Simulation summary

Q: What does r²SCAN give for BaIn$_{2}$RuO$_{6}$ (R3)?
A: The crystal density is 7.05 g/cm3, the E$_{compound}$ − E$_{competing}$ phases is 57 meV atom⁻¹, the cohesive energy is 4.91 eV/atom and the Fermi-level density of states is 0.10 per eV per atom.

Q: What does r²SCAN+rVV10 give for YBiIrO$_{5}$ (P-1)?
A: The crystal density is 9.09 g/cm3, the E$_{compound}$ − E$_{competing}$ phases is 59 meV atom⁻¹, the cohesive energy is 5.57 eV/atom and the Fermi-level density of states is 0.16 per eV per atom.

Task: estimate the a fit to the RPA's screening (on r²SCAN's bands) result for ZnAl2Se4 (Fd-3m).
Answer: range-separation parameter μ 1.24 Å⁻¹

Task: estimate the r²SCAN+rVV10 result for LaGeP$_{2}$ (P1).
Answer: calculated lowest direct bandgap 0.81 eV

Task: estimate the r²SCAN result for Ga$_{2}$Ge (P4/mmm).
Answer: magnetic moment 0.00 Bohr magnetons per atom

Task: estimate the r²SCANh result for NiCr$_{2}$S$_{4}$ (C2/m).
Answer: E$_{g}$ (r2SCANh) 1.40 eV and minimum direct gap minus fundamental gap from r2SCANh 0.13 eV

Task: estimate the r²SCAN+U result for Fe$_{3}$O$_{5}$ (C2/c).
Answer: maximum local moment m$_{max}$ 3.89 Bohr magnetons, magnetization 0.57 T, abs((N_↑ − N_↓)/(N_↑ + N_↓)) at E$_{F}$ 100 % and magnetic energy difference ΔE = E$_{other}$ − E$_{FM}$ (lowest-energy other order) -143 meV per magnetic atom

Task: estimate the vdW-DF-cx result for tetragonal silicon disulfide.
Answer: E$_{form}$ -0.67 eV/atom
When SiS2 (Ibam) is measured, the formation enthalpy is -250 kJ/mol (298 K, thermochemical tables).

Q: What does r²SCAN give for Hf$_{3}$Mn$_{4}$Ni$_{9}$ (P-3m1)?
A: The average volume per atom is 13.0 Å3/atom.

Task: estimate the r²SCAN result for the (01-13) facet of Sc$_{3}$Co$_{4}$Pd$_{2}$In$_{3}$ (P-3m1).
Answer: surface energy σ 1.69 J/m²

Task: estimate the G₀W₀@HSE06 result for Cu$_{2}$Cd$_{3}$O$_{5}$ (C2/c) (start: HSE06).
Answer: HSE06+G0W0 band gap 1.43 eV, G0W0/HSE06 lowest spin-allowed direct bandgap 1.73 eV, CBM exchange splitting (G0W0, HSE06 starting point) 0.18 eV and VBM exchange splitting ΔE$_{ex}$ (G₀W₀/HSE06) 0.66 eV

Task: estimate the r²SCAN result for MgTi(BO$_{3}$)$_{2}$ (R-3).
Answer: crystal density 3.46 g/cm3, E$_{compound}$ − E$_{competing}$ phases 15 meV atom⁻¹ and cohesive energy 6.50 eV/atom

Task: estimate the r²SCAN result for GeTcO$_{4}$ (Cmmm).
Answer: maximum local moment m$_{max}$ 1.60 Bohr magnetons, magnetization 0.00 T and magnetic energy difference ΔE = E$_{other}$ − E$_{FM}$ (lowest-energy other order) -144 meV per magnetic atom

Task: estimate the r²SCAN result for IrZnGa$_{2}$ (P4$_{2}$/mnm).
Answer: average volume per atom 17.6 Å3/atom

Task: estimate the r²SCAN result for CsK$_{4}$GeO$_{3}$(NH)(NH$_{2}$) (P1).
Answer: elastic shear modulus 11 GPa and modulus of elasticity in tension 28 GPa

Q: What does r²SCAN+U give for Mg$_{5}$Mn$_{3}$O$_{8}$ (R-3m)?
A: The maximum local moment m$_{max}$ is 4.25 Bohr magnetons, the magnetization is 0.00 T and the magnetic energy difference ΔE = E$_{other}$ − E$_{FM}$ (lowest-energy other order) is -44 meV per magnetic atom.

Q: What does r²SCAN give for Nb$_{3}$Sb (Pm-3n)?
A: The elastic shear modulus is 87 GPa and the modulus of elasticity in tension is 225 GPa.

Task: estimate the r²SCAN result for SrHfF$_{6}$ (Fm-3m).
Answer: incompressibility 52 GPa

Q: What does r²SCAN give for Ba$_{3}$CS (I4$_{1}$/amd)?
A: The calculated electronic band gap is 0.00 eV.

Q: What does r²SCAN give for the (001) facet of BiTaO$_{5}$ (Cc) (remark: may be polar)?
A: The surface energy σ is 0.81 J/m².

Task: estimate the r²SCAN result for NiPd6InTe (P4/mmm).
Answer: E$_{form}$ -0.32 eV/atom

Q: What does r²SCAN give for bismuth(III) oxide (Bi$_{2}$O$_{3}$) (P4$_{2}$)?
A: The crystal density is 6.86 g/cm3, the E$_{compound}$ − E$_{competing}$ phases is 108 meV atom⁻¹ and the cohesive energy is 3.79 eV/atom.
Experimentally, Bi2O3 (P21/c) has a cohesive energy of 1735.6 kJ/mol (298.15 K, enthalpy of atomisation at 298 K). Experimentally, Bi2O3 (α (bismite), P21/c) has a density of 9.371 g/cm³ (X-ray).

Task: estimate the HSE06 result for Cs$_{2}$Ba$_{4}$Fe$_{4}$Sn$_{3}$O$_{17}$ (R32).
Answer: E$_{form}$ -2.05 eV/atom

Task: estimate the PBEsol result for SrRuN (P4$_{2}$/mmc).
Answer: magnetic moment 0.00 Bohr magnetons per atom

Q: What does r²SCAN give for Hf$_{6}$GaSb (Pm-3)?
A: The calculated electronic band gap is 0.00 eV.

Task: estimate the r²SCANh result for CsGaTe$_{2}$ (C2/c).
Answer: magnetic moment 0.00 Bohr magnetons per atom

Task: estimate the r²SCAN+U result for CoFe$_{2}$ScIn$_{2}$AlO$_{10}$ (R3m).
Answer: magnetic moment 0.00 Bohr magnetons per atom

Q: What does r²SCAN+rVV10 give for SeI2O6 (C2/c)?
A: The elastic shear modulus is 17 GPa and the modulus of elasticity in tension is 43 GPa.

Task: estimate the r²SCAN result for La2Mg2Te5 (Cmc21).
Answer: magnetic moment 0.00 Bohr magnetons per atom

Q: What does r²SCAN give for YGe$_{3}$N$_{5}$ (Pna2$_{1}$)?
A: The average volume per atom is 12.8 Å3/atom.

Q: What does r²SCAN give for Ti$_{2}$AuGa (Cmcm)?
A: The crystal density is 9.24 g/cm3, the E$_{compound}$ − E$_{competing}$ phases is 5 meV atom⁻¹, the cohesive energy is 4.41 eV/atom and the Fermi-level density of states is 0.64 per eV per atom.

Q: What does r²SCAN give for ReFe$_{4}$ (Fmmm)?
A: The calculated electronic band gap is 0.00 eV.